formula	space group	system	experimental value	theory	remark	result
EuBaHfTiO6	F-43m	-	-	PBE	-	atomic volume 13.5 Å³ per atom
W2ZrS6	P3m1	-1% biaxial strain in the (0001) plane	-	PBE+D3(BJ)	-	strain energy 3.135 meV atom⁻¹; mean in-plane normal stress in the tension-positive convention -2.674 GPa
rock-salt vanadium mononitride	-	-	-	PBE	-	density of states within about 0.2 eV of the Fermi energy 0.810 states/eV per atom
hcp iridium	-	-	Ir (Fm-3m): shear modulus = 214 GPa, Young's modulus = 520 GPa (291 K)	r2SCAN	-	density of states within about 0.2 eV of the Fermi energy 1.141 states/eV per atom; average band velocity magnitude at EF 5.786 10⁵ m/s; GH 155.6 GPa; Young's modulus E in the Hill approximation 410.3 GPa; elastic stiffness constant C11 645.7 GPa; elastic stiffness constant C12 219.2 GPa
HgSO4	F-43m	at 6 GPa	HgSO4 (Pmn21) at ambient pressure: volume = 12.65 Å³/atom (diffraction)	PBE	-	atomic volume 23.4 Å³ per atom
Ga2ScAlO6	R3	-	-	PBE	-	ΔEf -2.51 eV per atom
In2Al2PAs3	R3m	-	-	PBEsol	-	atomic volume 24.8 Å³ per atom
CoNi2Cu	Cmmm	-	-	rSCAN	-	calculated band-gap energy 0.00 eV
MoCoB	Pnma	+1% biaxial strain in the (010) plane, other dimensions held	-	PBE	-	mean nearest-neighbour (NN) spacing 2.188 angstrom; distance from boron to the closest atom in its first coordination shell 2.083 angstrom; distance from boron to the furthest atom in its first coordination sphere 2.446 angstrom
Li2MgZrO4	I-4m2	-	-	optB86b-vdW	-	calculated band-gap energy 3.13 eV
TaW4	C2/m	+1.2% biaxial strain in the (001) plane	-	EAM (force field)	-	atomic volume 16.4 Å³ per atom
MnNi3F8	P2/m	-2.4% biaxial strain in the (001) plane	-	PBEsol	-	calculated band-gap energy 0.58 eV
TiVZn6	P4/mmm	+0.5% uniaxial strain along [110]	-	PW91	-	calculated band-gap energy 0.00 eV
Ti2InC	P63/mmc	-	a = 3.13, c = 14.06 Å (MAX phase), density = 6.2 g/cm³ (theoretical density from lattice parameters)	PBEsol	-	lattice constant a 3.108 angstrom; cell parameter along the c axis 14.03 angstrom; density 6.296 g/cc; mean nearest-neighbour (NN) spacing 2.330 angstrom; distance from titanium to the closest atom in its first coordination shell 2.107 angstrom; distance from titanium to the furthest atom in its first coordination sphere 2.107 angstrom
Ge2Si3	C2/m	+2.4% biaxial strain in the (001) plane	-	PBEsol	-	atomic volume 21.8 Å³ per atom
B2 PtMn	-	-	-	PBEsol	not the ground state	ΔEf -0.21 eV per atom